First-principles data

formula  space group  case  method  remark  result  observed
sodium lutetium sulfide  R-3m, No. 166  on the r2SCAN structure  G0W0 from HSE06  -  theoretical minimum direct band gap 5.24 eV  -
VNa3B6O13  P212121, No. 19  -  r²SCAN+rVV10  -  cohesion energy 6.19 eV per atom  -
zircon dysprosium vanadate  -  -  GGA-PBE  4f levels left out  theoretical band gap 2.90 eV  optical gap = 3.72 eV (roughly, at an unstated temperature, by diffuse reflectance, on a polycrystal)
austenitic GaMnNi2  -  -  GGA-PBEsol  -  net magnetization 0.99 μB per atom  saturation moment per atom = 1 μB (bulk samples)
LiAlSi2O6  C2/c  -  BLYP  -  bulk modulus K 119 GPa  bulk modulus = 144 GPa (spodumene HT-C2/c)
α-chromia  -  on the r2SCAN structure  HSE  on the structure from r²SCAN  optical permittivity ε_opt 5.27  electronic permittivity = 6.5 (from n squared)
α-quartz germanium dioxide  -  -  r²SCAN0  -  volume per atom 13.5 Å^3/atom  volume = 13.54 Å³/atom (298 K, diffraction)
CaMn2O4  Pbcm  -  PBE0  -  Debye temperature (ΘD) 611 K  -
chalcopyrite-type zinc germanium phosphide  -  -  rev-vdW-DF2  -  volume per atom 20.2 Å^3/atom  volume = 20.05 Å³/atom (diffraction)
chalcopyrite CdSnAs2  I-42d  -  r²SCANh  -  ΔEf -0.21 eV per atom  formation enthalpy = -60.7 kJ/mol
CeRhIn5  P4/mmm  -  revTPSS  -  lattice parameter a 4.623 Å; c-axis lattice parameter 7.431 Å  a = 4.652, c = 7.544 Å (single crystal, single-crystal X-ray diffraction)
rock-salt calcium oxide  -  on the r2SCAN structure  AFQMC  -  cohesion energy 5.53 eV per atom  cohesive energy = 1062.5 kJ/mol (298 K, enthalpy of atomisation at 298.15 K)